{"compound": "Na4Br3Cl", "space_group": "Pm-3m", "system": "+2% biaxial strain in the (001) plane", "method": "r2SCAN", "atomic volume [A^3/atom]": 26}
{"compound": "Ti5CN4", "space_group": "C2/m, No. 12", "system": "(001)-plane biaxial strain: -2%", "method": "PBEsol", "atomic volume [A^3/atom]": 9}
{"compound": "ZrN", "space_group": "P63/mmc", "lab value": "ZrN (Fm-3m): volume 11.99 Å³/atom (diffraction)", "method": "PBE", "atomic volume [A^3/atom]": 13}
{"compound": "IrPtNi2Si4", "space_group": "Pm, No. 6", "system": "(100)-plane biaxial strain: -1%", "method": "PBE", "cell length a [angstrom]": 5.388, "b [angstrom]": 3.459, "c [angstrom]": 5.816, "crystallographic density D_x [g/cm^3]": 9.451, "average nearest-neighbor distance [angstrom]": 2.357, "smallest first-neighbour distance of iridium [angstrom]": 2.336}
{"compound": "RuCoPd2Si8", "space_group": "P4mm, No. 99", "method": "PW91", "computed VBM–CBM gap [eV]": 0.0}
{"compound": "RbZn2BO3F2", "space_group": "R32, No. 155", "method": "HSE06@PBE", "computed E_g (direct) [eV]": 6.018}
{"compound": "InBPSb", "space_group": "Pmm2, No. 25", "method": "r2SCAN", "remark": "without LO-TO splitting", "highest Γ-point phonon frequency [cm^-1]": 755}
{"compound": "Na2OsS4", "space_group": "P-62m, No. 189", "method": "SevenNet-l3i5 (machine-learned potential)", "atomic volume [A^3/atom]": 21}